- CaCsI$_{3}$ (R$\bar{3}$c), Se substitutional on I (Se$_\text{I}$), site fraction 1/18: HSE06 hybrid DFT calculated widest gap near the Fermi level 2.952 eV, calculated gap between filled and empty levels 1.394 eV, net spin moment of the cell 1 μB, largest spin moment on one atom 0.699 μB
- LiC$_{2}$H$_{3}$O$_{5}$ (P1), N substitutional on O (N$_\text{O}$) (site 4 of 5), site fraction 1/20: HSE06 hybrid DFT calculated widest gap near the Fermi level 3.490 eV, calculated gap between filled and empty levels 0.998 eV, net spin moment of the cell 1 μB, largest spin moment on one atom 0.238 μB
- In3GaTe2Se2 (Pm): HSE06+D3(BJ) calculated widest gap near the Fermi level 0.922 eV, calculated gap between filled and empty levels 0.922 eV
- ordered ZnS$_{0.5}$Se$_{0.5}$ (Cm): HSE06 hybrid DFT calculated widest gap near the Fermi level 2.673 eV, calculated gap between filled and empty levels 2.673 eV
- AlBNP (Pmc2$_{1}$): DFT-LDA calculated widest gap near the Fermi level 0.775 eV, calculated gap between filled and empty levels 0.775 eV
- Li2TlBiCl6 (R-3), Mg substituting for Li, 1 in 6: HSE06 hybrid DFT calculated widest gap near the Fermi level 2.164 eV, calculated gap between filled and empty levels 1.908 eV, net spin moment of the cell 1 μB, largest spin moment on one atom 0.404 μB
- Na$_{2}$Ge$_{3}$P$_{3}$ (P$\bar{1}$), Mg substitutional on Na (Mg$_\text{Na}$) (12-fold site), site fraction 1/8: HSE06 hybrid DFT calculated widest gap near the Fermi level 1.261 eV, calculated gap between filled and empty levels 0.000 eV
- LaKSiSe$_{4}$ (P2$_{1}$): r2SCAN+D4 calculated widest gap near the Fermi level 2.615 eV, calculated gap between filled and empty levels 2.615 eV
- rhombohedral Bi2Se3 (R-3m), Sb substituting for Se (3-fold site), 1 in 21: HSE06+D3(BJ) calculated widest gap near the Fermi level 0.480 eV, calculated gap between filled and empty levels 0.000 eV; vs experiment: undoped Bi2Se3 (tetradymite, R-3m): band gap = 0.27 eV (298 K)
- Ta$_{2}$NiO$_{6}$ (P4$_{2}$/mnm): HSE06 hybrid DFT calculated widest gap near the Fermi level 4.289 eV, calculated gap between filled and empty levels 4.289 eV, largest spin moment on one atom 1.755 μB; vs experiment: ordered moment = 1.6 μB (for Ni, 1.5 K, neutron powder diffraction)
- Zn$_{2}$MnO$_{3}$ (Cc), F substitutional on O (F$_\text{O}$) (site 1 of 3), site fraction 1/18: r2SCAN meta-GGA calculated widest gap near the Fermi level 0.272 eV, calculated gap between filled and empty levels 0.000 eV
- ZnYCsSe$_{3}$ (Cmcm), Bi substitutional on Se (Bi$_\text{Se}$) (4-fold site), site fraction 1/18: r2SCAN+D3(BJ)-ATM calculated widest gap near the Fermi level 2.092 eV, calculated gap between filled and empty levels 0.000 eV; vs experiment: undoped ZnYCsSe3 (orthorhombic, Cmcm): band gap = 2.29 eV (single crystal, (001) face)
- Al$_{2}$Ga$_{2}$AsSb$_{3}$ (C2), Te substitutional on As (Te$_\text{As}$), site fraction 1/4: HSE06 hybrid DFT calculated widest gap near the Fermi level 1.249 eV, calculated gap between filled and empty levels 0.000 eV
- Ni$_{4}$CaO$_{8}$ (R$\bar{3}$m): HSE06 hybrid DFT calculated widest gap near the Fermi level 1.517 eV, calculated gap between filled and empty levels 1.517 eV, largest spin moment on one atom 1.732 μB
- Ag$_{2}$GeS$_{3}$ (Cm), Be substitutional on Ge (Be$_\text{Ge}$), site fraction 1/6: HSE06 hybrid DFT calculated widest gap near the Fermi level 1.155 eV, largest spin moment on one atom 0.245 μB; vs experiment: Ag2GeS3 (Cmc21): optical gap = 2.04 eV (extrapolated as for an indirect gap, at an unstated temperature, by diffuse reflectance, on a polycrystalline sample)
- ordered Ge$_{0.5}$Si$_{2.5}$N$_{4}$ (I$\bar{4}$), neutral vacancy on the N sublattice (V$_\text{N}$) (next to 3 Si), 28-site supercell: GW (G₀W₀@r2SCAN) (remark: doubtful) calculated widest gap near the Fermi level 1.342 eV